Compound	Symmetry	System	expt.	Method	Remark	Theoretical band gap [eV]
ZrSn2PtSe8	P2/m	-	-	r2SCAN+D3(BJ)	-	0.5
Hg4Zn2SeTe5	Cm	-	-	M06-SX	-	0.5
intermetallic TaNbZn6	P4/mmm, tetragonal	-	-	HSE06	-	0.0
tin vanadium fluoride (SnVF5)	Immm, orthorhombic	FM state	-	HSE06	-	2.6
rock-salt GaN	Fm-3m, cubic	-1.5% equibiaxial strain in (110)	unstrained GaN (P63mc): band gap = 3.39 eV (bulk)	HSE06	-	1.9
C2H6Mg	P2_1/c, monoclinic	-	-	DD-RSH-CAM	-	6.5
molybdenum tungsten oxide (MoWO6)	P4mm, tetragonal	-	-	rev-vdW-DF2	doubtful: the gap is so narrow that the bands may be crossed or inverted	0.1
RbMoBr6	R-3m	-	-	HSE06	-	1.2
chalcopyrite MgSiP2	-	-	band gap = 2.34 eV (chalcopyrite, UV-vis-NIR transmittance)	DD-PBE0	-	1.9
intermetallic Cs2AuBi	Cmcm, orthorhombic	+3% equibiaxial strain in (001), other strain components zero	-	HSE06	-	1.1
magnesium cadmium zinc telluride (MgCd2ZnTe4)	Pmm2, orthorhombic	-	-	AM05	-	1.3
intermetallic Pt7Al	Fm-3m, cubic	ε_[111] = +2%, uniaxial	-	HSE06	-	0.0
silver lithium iridium hydride (AgLi2IrH6)	P-3m1, trigonal	-1% equibiaxial strain in (0001)	-	HSEsol	-	2.8
intermetallic CoRu5Sn6	C2/m, monoclinic	-2.4% equibiaxial strain in (001)	-	HSE06	-	0.0
barium calcium sulfide (BaCa3S4)	Cmmm, orthorhombic	-	-	HSE06	-	3.2
nickel lead silicide (Ni5PbSi)	P4/mmm, tetragonal	-	-	r2SCAN+rVV10	-	0.0